DFT-PBEsol gives a substitutional carbon impurity at the nitrogen site (C_N) (next to 6 Ti) in HfTi2N3 (hafnium titanium nitride) (P4/nmm, No. 129) (substituted fraction x = 1/24) a N(E) within ~0.4 eV of EF of 0.373 states/eV per atom. DFT-r2SCAN gives CsAgCl2 (P4/nmm) a theoretical largest eigenvalue gap in the neighborhood of the Fermi level of 2.798 eV and a theoretical occupied-unoccupied gap of 2.798 eV. As measured, CsAgCl2 (Cmcm) has a band gap of 4.17 eV (powder, UV-vis absorption). DFT-r2SCAN gives the (001) surface of FrGaS2 (C2/c) (8.2 Å film) an electron affinity χ of 2.43 eV. DFT-r2SCAN predicts that Nb2Mo3Se10 (niobium molybdenum selenide) (Cm, No. 8) has a N(E) within ~0.4 eV of EF of 0.280 states/eV per atom. DFT-r2SCAN gives Ag substituting for Cu in CuNO3 (R-3c) (1 in 8) a median optical transition energy of 1.616 eV. DFT-HSE06 gives Y2SiS (I4_1/amd, No. 141) a V/N of 23.1 A^3/atom. GW (G₀W₀@r2SCAN) predicts that a (100) film of BeCN2 (about 9 Å thick (on the ordered crystal's own axes), with Ge for the outermost C) has a theoretical band-gap energy of 2.46 eV. DFT-HSE06 predicts that Al substituting for In (site 1 of 2) in monoclinic InVO4 (C2/m) (1 in 4) has a theoretical largest eigenvalue gap in the neighborhood of the Fermi level of 4.605 eV and a theoretical occupied-unoccupied gap of 4.605 eV.